formula & symmetry & system & lab value & method & remark & calculated energy band gap [eV] \\
\hline
FeNaO$_2$ & #12 & biaxial ε$_∥$ = +1%, (001) plane & - & GGA-PBEsol & - & 0.0 \\
AlGaN$_2$ & #8 & - & - & GGA-PBE & - & 2.6 \\
SnPbLa$_2$O$_6$ & #148 & +2% (0001) biaxial strain, out-of-plane dimension fixed & - & GGA-PBEsol & - & 2.4 \\
AuSbSSe & #160 & at p = 3 GPa & - & HSE06@PBE & - & 1.0 \\
Hg2CdTe3 & P3m1 & on the lattice of Hg2ZnTe3 & - & GGA-PBEsol & - & 0.0 \\
B20 RuSi & - & - & band gap = 0.26 eV (electrical transport) & GW (G0W0@PBEsol) & doubtful: the step to a band edge, which was taken from another method's bands, may not hold here & 0.4 \\
I6 Na3 Sc1 & Fm$\bar{3}$m & external pressure of 1.5 GPa & - & HSE & - & 3.2 \\
Mo$_3$W$_4$N$_7$ & #187 & - & - & r²SCAN & - & 0.0 \\
AlBN$_2$ & #8 & - & - & HSE & - & 0.0 \\
InSc$_2$N$_3$ & #71 & - & - & revPBE & - & 1.2 \\
HfAl$_2$PbO$_6$ & #123 & at p = 6 GPa & - & GW (G0W0@PBEsol) & - & 3.4 \\
SnSi$_2$ & #119 & - & - & PW91 & - & 0.3 \\
Mo$_3$S$_4$Te$_2$ & - & free-standing 2D crystal, +1.6% uniaxial strain along the shortest lattice vector, other dimensions fixed & - & PBE0@PBE & - & 2.6 \\
HgSe & P3221 & - & HgSe (F-43m): band gap = 0.0 eV (zero-gap material) & GW (G0W0@PBE) & - & 1.9 \\
Al$_5$Cu$_2$Ni$_3$ & #123 & uniaxial strain ε = +3% along [110] & - & GGA-PBE & - & 0.0 \\
Sn$_4$PbS$_5$ & #139 & biaxial ε$_∥$ = +1.5%, (001) plane & - & GGA-PBEsol & - & 0.0 \\
Ti$_3$ZrN$_4$ & #221 & - & - & vdW-DF-C09 & - & 0.0 \\
Ge$_3$N$_4$ & #220 & - & - & HSE06@PBE & - & 3.3 \\
PbSnSi$_6$ & #111 & keeping the SnGeSi$_6$ lattice & - & GGA-PBE & - & 0.0 \\
PbCa$_3$F$_8$ & #65 & biaxial ε$_∥$ = +1.5%, (001) plane & - & GGA-PBE & - & 5.0 \\
ZnCuSSe & #156 & biaxial ε$_∥$ = -2%, (10-10) plane & - & GGA-PBEsol & - & 0.0 \\
SnAgNi$_2$ & #225 & - & - & GGA-PBE & - & 0.0 \\
Al$_3$Ga$_2$InN$_6$ & #8 & - & - & PBE0@PBE & - & 3.8 \\
Zr$_2$As$_3$NS$_{12}$ & #6 & - & - & HSE06@PBE & - & 1.8 \\